tetragonal ordered CuGa0.5Al0.5Te2 (space group I-4, #82) was studied in HSEsol, where its calculated min. direct gap equals 1.72 eV, its ρ equals 5.70 g cm⁻³ and its decomposition energy (negative if stable) equals 0 meV per atom. In experiments on CuGa0.5Al0.5Te2 (alloy, I-42d), the band gap is 1.45 eV (nanostructure). Within DFT-r2SCAN, tetragonal KAlGe2P4 (space group I-4m2, #119) is found to have a ρ of 3.13 g cm⁻³, a decomposition energy (negative if stable) of 137 meV per atom, a cohesive energy Ec of 3.49 eV/atom and a N(EF) of 0.17 per eV per atom. Within DFT-HSE06, tetragonal Ca5Y2O7 (space group I4/mmm, #139) is found to have a magnetic moment of 0.00 μB per atom. the (011) orthorhombic Ti2GaAl4Si surface (space group Cmmm, #65) was studied in DFT-PBEsol, where its surface energy γ equals 1.59 J m⁻². Li2TiN2 (space group Ibca) was studied in DFT-r2SCAN, where its ρ equals 2.76 g cm⁻³, its decomposition energy (negative if stable) equals -10 meV per atom and its cohesive energy Ec equals 4.74 eV/atom. Within DFT-r2SCAN, β-Li3VO4 is found to have an ion-clamped dielectric constant (r²SCAN) of 3.06. Within DFT-HSE06, orthorhombic Al3PSe3 (space group Cmc2_1, #36) is found to have a calculated min. direct gap of 2.60 eV and a calculated E_gap with SO coupling of 2.53 eV. triclinic V2W8Mo2O35 (space group P-1, #2) was studied in DFT-r2SCAN, where its ion-clamped dielectric constant (r²SCAN) equals 5.28. Within DFT-r2SCAN, Ca2As (space group I4/mmm) (no spin) is found to have a mean atomic volume of 27.3 Å³ per atom. Ca-site Na in cubic Ca3P2 (space group Ia-3, #206) was studied in the study of a defect (r2SCAN, along one configuration coordinate), where its acceptor emission bandwidth at RT equals 0.32 eV and its total Huang-Rhys (HR) factor of the defect centre equals 10.8. ZnFe7O12 (space group P-1) (element: O, face: (1 0 0)) was studied in r2SCAN+U, where its surface V_O formation energy equals 0.90 eV. monoclinic Li8TlPb2BiO12 (space group P2, #3) was studied in G0W0@r2SCAN (with r2SCAN's spin-orbit coupling added), where its calculated Eg^dir (G0W0+SOC) equals 2.58 eV and its calculated G₀W₀+SOC gap difference Eg(direct) − Eg(fundamental) equals 0.17 eV. Within SCAN, rhombohedral Mn3SbON3 (space group R3m, #160) is found to have a formation energy from the elements of -0.44 eV/atom. monoclinic BiScO3 was studied in DFT-r2SCAN (remark: without LO-TO splitting), where its maximum zone-center phonon frequency (no LO-TO splitting) equals 662 cm-1. the (01-11) trigonal Ba6Sr4V6O25 surface (space group P3, #143) was studied in DFT-r2SCAN, where its surface energy γ equals 0.66 J m⁻². Within r2SCAN+rVV10, orthorhombic ordered Cs2Hf0.5Ti0.5As2 (space group I222, #23) is found to have a ρ of 4.65 g cm⁻³, a decomposition energy (negative if stable) of -3 meV per atom and a cohesive energy Ec of 3.54 eV/atom. rock-salt ZrC (space group Fm-3m) was studied in DFT-r2SCAN, where its ρ equals 6.56 g cm⁻³, its decomposition energy (negative if stable) equals -65 meV per atom, its cohesive energy Ec equals 7.65 eV/atom and its N(EF) equals 0.13 per eV per atom. In the lab, ZrC (Fm-3m) shows a density of 6.73 g/cm³ (cubic, 293 K) and a cohesive energy of 360 kcal/mol. Within DFT-r2SCAN, orthorhombic CaPtGa4 (space group Cmcm, #63) is found to have a formation energy from the elements of -0.62 eV/atom. monoclinic Li2BaMgTe3 (space group C2/m, #12) was studied in DFT-r2SCAN, where its mean atomic volume equals 33.2 Å³ per atom. Within B3LYP, Ca26ThC27Se9 (space group P-6m2) is found to have a calculated band gap of 1.24 eV. rhombohedral InGaO3 (space group R3m, #160) was studied in DFT-r2SCAN, where its shear modulus μ equals 80 GPa and its Young's modulus E equals 212 GPa. Within DFT-r2SCAN, monoclinic PdAuBi3 (space group P2_1/m, #11) (slab: large) is found to have a r²SCAN adsorption energy of H of 0.29 eV. Within DFT-r2SCAN, the (112) ZrAl3-type MnPd3 surface is found to have a surface energy γ of 1.68 J m⁻². Within DFT-r2SCAN, a neutral O-site vacancy in tetragonal Sr3Ge2O7 (space group I4/mmm, #139) (O-rich) is found to have a formation energy of 4.52 eV. Within DFT-r2SCAN, monoclinic SrCa2Ni3Ir3 (space group C2, #5) is found to have a mean atomic volume of 16.8 Å³ per atom. Within r2SCAN+U, at the ground state's structure, LaYI2Cl4 (space group Amm2) is found to have an estimated energy of the trivalent cerium 5d state below the bottom of the conduction band of 0.34 eV. hexagonal Fe5Ga3C (space group P6_3/mcm, #193) was studied in DFT-r2SCAN, where its mean atomic volume equals 11.9 Å³ per atom. Within DFT-r2SCAN, cubic Fe2CoGe (space group F-43m, #216) is found to have a ρ of 8.77 g cm⁻³, a decomposition energy (negative if stable) of 48 meV per atom, a cohesive energy Ec of 4.57 eV/atom and a N(EF) of 0.68 per eV per atom. Within DFT-HSE06, Cd3AsI2Br (space group Pm) is found to have a calculated band gap of 1.86 eV. monoclinic BaTmCuS3 (space group P2_1/m, #11) was studied in DFT-r2SCAN (remark: 4f levels left out), where its calculated band gap equals 0.98 eV. Within DFT-r2SCAN, a neutral N-site vacancy in monoclinic Y2Hf3N6 (space group C2/m, #12) (N-rich) is found to have a formation energy of 3.05 eV. monoclinic Lu2Hf2O7 (space group C2/m, #12) was studied in DFT-r2SCAN, where its formation energy from the elements equals -3.72 eV/atom.